DFT results

* Al₄P₃As (I4̄2m, #121): DFT (LDA) volume 20.6 A^3/atom
* CuAl5 (P4/mmm): MACE-MPA-0 (machine-learned potential) volume 15.5 A^3/atom
* α-Zr (P6₃/mmc, #194), sheared by +3% between the [112̄0] and [0001] axes: hybrid DFT (HSE06) theoretical electronic band gap 0.00 eV; vs measured: unstrained Zr (P63/mmc): band gap = 0 eV (a metal, no gap)
* SiO₂ (I4̄, #82): DFT (r2SCAN) volume 15.9 A^3/atom; vs measured: SiO2 (P3221): volume = 12.57 Å³/atom (diffraction)